Calculated properties

1. BaSrTi2O6 (I4mm): DFT-r2SCAN cell volume per atom 12.5 Å^3/atom
2. NaO$_{12}$TaW$_{3}$ (C2/c, #15): DFT-HSE06 cell volume per atom 16.2 Å^3/atom
3. CrAsO4 (I41md): DFT-HSE06 cell volume per atom 9.5 Å^3/atom
4. Al$_{2}$BaLa$_{2}$O$_{9}$Ti (P3c1, #158): DFT-r2SCAN cell volume per atom 11.5 Å^3/atom
5. Cd$_{2}$ClP$_{3}$ (C2/c, #15): r2SCAN+rVV10 cell volume per atom 22.2 Å^3/atom; vs observed: Cd2ClP3 (Cc): volume = 22.13 Å³/atom (diffraction)
6. tetragonal FOY: DFT-r2SCAN cell volume per atom 13.3 Å^3/atom; vs observed: FOY (R-3m): volume = 13.10 Å³/atom (diffraction)
7. BiTe3 (Cmcm): r2SCAN+D4 cell volume per atom 31.5 Å^3/atom
8. Ti$_{3}$W (P2$_{1}$/m, #11): DFT-r2SCAN cell volume per atom 16.8 Å^3/atom